Simulation summary

YZnNiGe2 (I-4m2) by r²SCAN+rVV10 → calculated band gap Eg 0.00 eV
ordered Ba0.5Sr0.5Mg2 (Imm2), lattice parameters set to BaSrAl4 values by HSE06 hybrid DFT → calculated band gap Eg 0.00 eV
CdSnTeO6 (P312) by DD-RSH-CAM → calculated band gap Eg 4.86 eV
SnWMoSe6 (Cm) by rVV10 → calculated band gap Eg 0.00 eV
InAl5N6 (P31m), lattice parameters set to GaAl5N6 values by HSE06 hybrid DFT → calculated band gap Eg 4.77 eV
half-Heusler ZrNiGe (F-43m), (001) biaxial strain, ε∥ = +3%, ε⊥ = 0 by evGW0@r²SCAN → calculated band gap Eg 1.21 eV
ordered Bi2S2.5Te0.5 (C2/m) by HSE03 → calculated band gap Eg 0.88 eV
BaPdP (P6_3/mmc), lattice parameters set to BaCuP values by vdW-DF3-opt2 → calculated band gap Eg 0.00 eV
CaIn4Bi2 (C2/m) by HSE12 → calculated band gap Eg 0.00 eV
Rh4IrAl5 (P4/mmm) by rev-vdW-DF2 → calculated band gap Eg 0.00 eV
WTi2C2Si (P6_3/mmc) by HSE06 hybrid DFT → calculated band gap Eg 0.00 eV
Pd9Ag2Au (P-3m1) by HSE06 hybrid DFT → calculated band gap Eg 0.00 eV
TaMo5Pt2 (P-4m2) by DFT-LDA → calculated band gap Eg 0.00 eV
thortveitite-type In2Si2O7, -1.6% [010] uniaxial strain by GLLB-SC → calculated band gap Eg 5.57 eV
Sr3AsSb (Pmmn), lattice parameters set to Sr3AsBi values by rev-vdW-DF2 → calculated band gap Eg 0.83 eV
InBr2I (P6_3/mmc) by MGGAC → calculated band gap Eg 1.49 eV
AgGaP2Se6 (C2) by DD-r²SCANH → calculated band gap Eg 1.44 eV; vs lab value: AgGaP2Se6 (α, orthorhombic, Pbca): band gap 2.6 eV
Pd3Ag (I4/mmm) by vdW-DF3-opt2 → calculated band gap Eg 0.00 eV
NaLi2N (I-4m2) by CAM-B3LYP → calculated band gap Eg 3.55 eV
InGa2N3 (Imm2) by HSE06 hybrid DFT → calculated band gap Eg 1.90 eV
Sr2Au3Ge (R-3m), -0.75% biaxial strain in the (0001) plane by HISS → calculated band gap Eg 0.00 eV
TiNbAl6 (Cmmm) by WC → calculated band gap Eg 0.00 eV
InAl2N3 (P-3m1), 6 GPa by ωB97X → calculated band gap Eg 8.90 eV
La2PtPdP2 (P-6m2) by LDA (VWN) → calculated band gap Eg 0.00 eV
InGaPSb (Pmm2) by vdW-DF-cx → calculated band gap Eg 0.00 eV
ordered ZnS0.2Se0.8 (R3m), under biaxial strain of +1.2% in the (11-20) plane by optB86b-vdW → calculated band gap Eg 1.18 eV; vs lab value: ZnS0.2Se0.8 (P63mc): band gap 2.84 eV (nanostructure, UV-vis absorption edge)
ZrAuIn (F-43m), under biaxial strain of -1.5% in the (111) plane by DFT (PBEsol) → calculated band gap Eg 0.40 eV
TiNH (F-43m), lattice parameters set to ZrNH values by DFT-LDA → calculated band gap Eg 0.31 eV
ZnPt2In (Pmm2), -0.5% biaxial strain in the (010) plane by HSE06 hybrid DFT → calculated band gap Eg 0.00 eV
In2Ga3As2Sb3 (R3m) by DFT (PBEsol) → calculated band gap Eg 0.00 eV
Hg2InAlF4 (P1) by HSE06 hybrid DFT → calculated band gap Eg 0.45 eV
Be2MgCdSe4 (I-4) by r2SCAN meta-GGA → calculated band gap Eg 2.90 eV